Computed values

- Fe3PtN (Pm-3m): r²SCAN shear modulus G 73 GPa, elastic modulus (E) 197 GPa
- Ti4AlBi2 (I4/mcm): r²SCAN net magnetization 0.6 μ_B/atom
- HgIn2Te2 (Ibam): r²SCAN V/N 34 Å³ per atom
- BeIn2Te4 (I-4): r2SCAN+rVV10 V/N 32 Å³ per atom
- LiCo2O4 (C2/c): r2SCAN+U formation energy per atom -1.4 eV atom⁻¹
- Pb3TiO5 (P21): HSE06 calculated band gap 3.5 eV
- CaFe3Si4O12 (C2): r2SCAN+U stabilisation energy of spiral magnetic order with respect to the lowest-energy collinear order 0.0 meV per magnetic atom, proportion of the spin-twist energy penalty cancelled by competing interactions 0.00 %, spin-spiral turn angle between the closest neighbors that turn, measured from collinear alignment 0.00 deg, spin-spiral rotation angle per unit length 0 ° per nm
- SiTe(010) surface (Cmc2_1): r2SCAN+rVV10 surface energy σ 0.2 J/m^2
- BaSr2MgO4 (Cmmm): HSE06 calculated band gap 3.8 eV
- damiaoite (PtIn2): revTPSS crystallographic density Dx 10.96 g/cm³, electronic density of states at the Fermi level N(EF) 0.37 per eV per atom [experimental value: density 10.94 g/cm³ (damiaoite)]
- NaCl-type KI: r2SCAN+rVV10 formation energy per atom -1.7 eV atom⁻¹ [experimental value: formation enthalpy -1.699 eV/atom (compiled standard enthalpy)]
- In2Te2Se (R-3m): r2SCAN+rVV10 crystallographic density Dx 6.39 g/cm³, decomposition energy ΔEd (compound minus competing phases) 74 meV atom⁻¹, crystal binding energy relative to isolated atoms 3.03 eV atom⁻¹, electronic density of states at the Fermi level N(EF) 0.23 per eV per atom
- Zn3In2O6 (P1): r²SCAN bulk modulus 148 GPa
- monoclinic Gd2MoO6: r²SCAN (remark: the magnetic order is undecided) net magnetization 0.0 μ_B/atom
- CaCu2V2O8 (P2_1/c): r2SCAN+U shear modulus G 31 GPa, elastic modulus (E) 82 GPa
- Mo2GaC MAX phase: PBEsol bulk modulus 208 GPa
- Al2SiTe (P-3m1): HSE06 calculated band gap 0.5 eV
- Zr8N5 (R-3m): r²SCAN bulk modulus 186 GPa
- NiSnSb (P2_1/c): r²SCAN shear modulus G 27 GPa, elastic modulus (E) 74 GPa
- Li2InAlTe4 (I-4): r2SCAN+rVV10 shear modulus G 13 GPa, elastic modulus (E) 34 GPa
- Ti6Pd7Al16 (Fm-3m), (100) surface: r²SCAN work function 4.5 eV
- Pt2ZrIn (Fm-3m): r²SCAN V/N 18 Å³ per atom
- RbMgI3(11-20) surface (P6_3/mmc): r2SCAN+rVV10 surface energy σ 0.2 J/m^2
- Mn4Co5Ga (P4/mmm), (001) surface: r²SCAN surface energy σ 2.0 J/m^2